DFT results

Formula & Symmetry & System & Functional & Remark & Result & lab value \\
\hline
GeSb2O6 & P-31m & - & HSE06@PBE & - & computed lowest direct band-gap energy E$_{dir}$ 2.978 eV & - \\
tetraphosphorus pentasulfide (P$_4$S$_5$) & P2$_1$/m & under uniaxial strain of -0.75% in the [001] direction & r²SCAN+D3(BJ) & doubtful & directional harmonic mean hole mass ⟨1/m$_h$*⟩⁻¹ 1.423 m₀ & - \\
ordered Hg$_{0.5}$Zn$_{0.5}$Se & R$\bar{3}$m & in the PbZnSe$_2$ lattice & DFT (PBEsol) & - & frequency of the lowest Γ-point optical mode (negative values denote imaginary frequencies) -81.49 cm⁻¹ & - \\
gallium aluminum arsenide (Ga$_2$AlAs$_3$) & I$\bar{4}$m2 & +3% biaxial (001) strain at constant perpendicular cell length & DFT (PBE) & - & nearest-neighbor distance averaged over all atoms 2.534 Å; shortest As–X distance (X in the first shell) 2.529 Å; largest As–ligand distance in the first coordination shell 2.543 Å & - \\
lanthanum titanium gallium oxide (La$_2$TiGaO$_6$) & P4/mmm & - & PBEsol+U & - & total magnetic moment per atom 0.09 μ_B/atom & - \\
Pd2PSb2Cl & P21 & - & r2SCAN meta-GGA & - & DOS near E$_F$ (about ±0.4 eV) 0.274 states/eV per atom & - \\
Y2GaAlN4 & Cmmm & - & AM05 & doubtful: it includes the strain energy of another functional's geometry & energy per atom referenced to the P2/m atomic arrangement 118.1 meV/atom & - \\
PbTi2NbO6 & P4/mmm & - & r2SCAN meta-GGA & - & DOS near E$_F$ (about ±0.2 eV) 0.304 states/eV per atom; degree of spin polarisation around E$_F$ 61.93 %; largest on-site spin moment 1.714 μ_B & - \\
CoNiSi & F-43m & - & rSCAN & - & DOS near E$_F$ (about ±0.2 eV) 1.189 states/eV per atom; average v$_F$ 2.478 10⁵ m/s; degree of spin polarisation around E$_F$ -65.02 %; largest on-site spin moment 1.640 μ_B & - \\
YLi$_2$B$_2$C & I4/mmm & - & PET-OMat-S (machine-learned potential) & - & enthalpy of formation -0.21 eV/atom & - \\
ZnSnPSb & I212121 & on the lattice of ZnSnPAs & r²SCANh & - & computed electronic band gap 0.80 eV & - \\
titanium (Ti) & Im$\bar{3}$m & - & DFT (PBEsol) & - & DOS near E$_F$ (about ±0.2 eV) 2.311 states/eV per atom; average v$_F$ 2.953 10⁵ m/s & - \\
MgHf2O5 & Cmcm & at 5 GPa & DFT (PBEsol) & doubtful & directional harmonic mean hole mass ⟨1/m$_h$*⟩⁻¹ 1.003 m₀ & - \\
GeSi$_2$ & C2/m & (001)-plane biaxial strain: +1.5% & GFN1-xTB (tight binding) & without LO-TO splitting & top zone-centre optical mode 417 cm⁻¹ & - \\
marcasite-type FeP2 & Pnnm & +4.5% biaxial strain in the (001) plane, other dimensions held & DFT-LDA & - & strain-induced change in total energy 80.58 meV/atom; half-trace of the in-plane stress tensor (compression negative) 21.31 GPa & - \\
KNN (KNaNb$_2$O$_6$) & R3 & - & PBE0 & - & computed lowest direct band-gap energy E$_{dir}$ 6.220 eV & - \\
ordered CdSe$_{0.5}$Te$_{0.5}$ & R3m & +2.4% biaxial (0001) strain at constant perpendicular cell length & DFT (PBE) & without LO-TO splitting & top zone-centre optical mode 155 cm⁻¹ & - \\
wurtzite CuCl & P63mc & - & DFT (PBE) & - & mean atomic volume 20.0 Å^3/atom & volume = 21.25 Å³/atom (diffraction) \\
HfVO4 & P21 & - & DFT (PBE) & doubtful & largest on-site spin moment 1.003 μ_B & - \\
zirconium titanium nitride (Zr$_5$TiN$_6$) & Pmmm & - & DFT (PBEsol) & - & mean atomic volume 11.4 Å^3/atom & - \\
ordered Hf$_{0.5}$Zr$_{0.5}$O$_2$ & Pc & (001)-plane biaxial strain: +1.5% & HSE06@PBE & - & computed lowest direct band-gap energy E$_{dir}$ 5.671 eV & - \\
Na$_2$Hg$_2$CSe & P$\bar{6}$m2 & - & vdW-DF-cx & doubtful: it relaxed to a cell whose proportions differ from the given one's by over 8% & enthalpy of formation 0.42 eV/atom & - \\
Co2ZrV2 & I4/mmm & - & DFT (PBEsol) & - & DOS near E$_F$ (about ±0.2 eV) 0.833 states/eV per atom; bulk resistivity × MFP, directional mean 27.58 10⁻¹⁶ Ω m²; in-plane ρλ product 23.85 10⁻¹⁶ Ω m²; bulk resistivity × MFP, c direction 40.16 10⁻¹⁶ Ω m²; Hill shear modulus 45.14 GPa; Hill-averaged Young's modulus 124.6 GPa & - \\
Cu$_2$OSe & P$\bar{4}$m2 & - & MACE-MPA-0 (machine-learned potential) & - & Hill shear modulus 9.17 GPa; Hill-averaged Young's modulus 26.46 GPa; elastic stiffness c11 100.5 GPa; elastic stiffness c12 49.90 GPa; elastic stiffness c13 64.45 GPa; elastic stiffness c33 147.8 GPa & - \\